Compound; Symmetry; System; Method; Remark; Result; observed
LaZnPO; P4/nmm, tetragonal; -; SevenNet-0+D3(BJ) (machine-learned potential); -; "C44 38.97 GPa; polycrystalline Poisson's ratio ν (Hill average) 0.295; longitudinal wave velocity of the polycrystalline aggregate 4.668 km s⁻¹; polycrystalline shear wave velocity 2.518 km s⁻¹; Debye temperature from elastic wave velocities 322.6 K"; -
BaFCl; P4/nmm, tetragonal; -; PBEsol; -; static ε_r 9; -
ScAsO4; I-4; on the lattice of ScPO4; PBEsol; -; mean nearest-neighbour (NN) spacing 1.740 Å; -
SiTe2; -; sheet; r2SCAN; -; average DOS within approximately ±0.2 eV of the Fermi level 0.436 states/eV per atom; -
intermetallic Fe6GaSn; P-6m2, hexagonal; without spin polarization; r2SCAN; -; average DOS within approximately ±0.2 eV of the Fermi level 2.537 states/eV per atom; -
indium gallium aluminum phosphide InGaAl2P4; Cm, monoclinic; biaxial ε_∥ = -3%, (001) plane; PET-OMat-S (machine-learned potential); -; atomic volume 21 Å³/atom; -
intermetallic Zr2V3Ru; P6_3/mmc, hexagonal; -; PBE; -; formation energy from the elements -0.3 eV atom⁻¹; -
zirconium tantalum niobium nitride ZrTaNbN3; Imm2, orthorhombic; -; r2SCAN; -; longest N bond length in the first coordination shell 2.391 Å; -
FeB-type TiSi; Pnma, orthorhombic; -2% strain applied along the [100] axis; PBE; -; atomic volume 15 Å³/atom; -
intermetallic LaIr3; R-3m, rhombohedral; biaxial ε_∥ = -1.6%, (0001) plane; PBEsol; doubtful: the average over energy may be far from the value at the Fermi level itself, and can even change the other way; average DOS within approximately ±0.4 eV of the Fermi level 0.860 states/eV per atom; -
ordered NaCl0.8Br0.2; R-3m, rhombohedral; biaxial ε_∥ = -2.25%, (0001) plane; PET-OMat-S (machine-learned potential); -; atomic volume 23 Å³/atom; -
yttrium indium vanadium oxide Y2InVO7; Cm, monoclinic; -; PBEsol; -; formation energy from the elements -2.8 eV atom⁻¹; -
zinc hafnium zirconium oxide Zn2HfZrO6; Fm-3m, cubic; -; SevenNet-l3i5 (machine-learned potential); without LO-TO splitting; top zone-centre optical mode 912 cm-1; -
Ge2Sb2STe4; Cm, monoclinic; -; PET-OMAD-S (machine-learned potential); -; formation energy from the elements -0.1 eV atom⁻¹; -
ordered HgS0.5Se0.5; P3m1, trigonal; -; PBEsol; -; E − E(Pmc21 ordering) 4.101 meV/atom; -
tin carbide SnC3; Imm2, orthorhombic; -; PBEsol; -; atomic volume 10 Å³/atom; -
defect chalcopyrite ZnGa2S4; I-4; -; r2SCAN; -; calculated E_gap 2.9 eV; -
ordered HfSi0.75Ge0.25; P2/m, monoclinic; -; r2SCAN; -; average DOS within approximately ±0.2 eV of the Fermi level 0.406 states/eV per atom; -
intermetallic Ag3Cu3Sn2; Amm2, orthorhombic; biaxial ε_∥ = -0.8%, (001) plane; PBEsol; -; "average DOS within approximately ±0.2 eV of the Fermi level 0.262 states/eV per atom; half-trace of the in-plane stress tensor (compression negative) -1.154 GPa"; -
wurtzite CdS; P6_3mc, hexagonal; -; PBE0@PBE; -; calculated direct gap E_g,dir 2.848 eV; band gap = 2.4 eV (bulk)
tin cadmium oxide Sn3CdO4; -; 2D sheet; PBE; doubtful; CBM depth below vacuum 3.6 eV; -
L10 NiFe; P4/mmm, tetragonal; -; PBE; without LO-TO splitting; top zone-centre optical mode 286 cm-1; -
TiSSe; P-3m1; -; PBE+D3(BJ); -; average DOS within approximately ±0.2 eV of the Fermi level 0.277 states/eV per atom; -
ordered Sc0.75Al0.25N; P4/mmm, tetragonal; -; PBEsol; without LO-TO splitting; top zone-centre optical mode 743 cm-1; -
ordered GaTe0.5Se0.5; P-6m2, hexagonal; biaxial ε_∥ = -3%, (0001) plane; r2SCAN+D3(BJ); -; calculated direct gap E_g,dir 0.987 eV; GaTe0.5Se0.5 (alloy, monoclinic, C2/m): band gap = 1.8 eV (nanostructure, photoluminescence)
HfZr2GeO8; P-4m2, tetragonal; external pressure of 10 GPa; PET-OMat-S (machine-learned potential); -; atomic volume 11 Å³/atom; -
intermetallic PtCoNi6; R-3m, rhombohedral; -; PBEsol; -; formation energy from the elements 0.1 eV atom⁻¹; -
NaCl-type ZrAs; -; -; LDA+SOC; -; "average DOS within approximately ±0.2 eV of the Fermi level 0.515 states/eV per atom; mean Fermi speed 7.202 10⁵ m/s"; -
L12 Pd3Fe; -; biaxial ε_∥ = +1.2%, (001) plane; PBEsol; -; net spin moment 1.1 μB per atom; unstrained Pd3Fe (Cu3Au type, Pm-3m): saturation moment per atom = 1.09 μB (0 K, ordered state)
Co3NiSi8; Pm-3m; +1.6% uniaxial strain along [001]; GFN1-xTB (tight binding); -; "E_strained − E_unstrained 0.252 meV/atom; longitudinal stress in uniaxial tension (+) or compression (−) 0.365 GPa"; -
barium calcium zirconium oxide BaCaZr2O6; Amm2, orthorhombic; -; rigid-ion Morse (force field); -; atomic volume 14 Å³/atom; -
intermetallic NbIr3; Pm-3m, cubic; -; r2SCAN; -; C44 264.2 GPa; -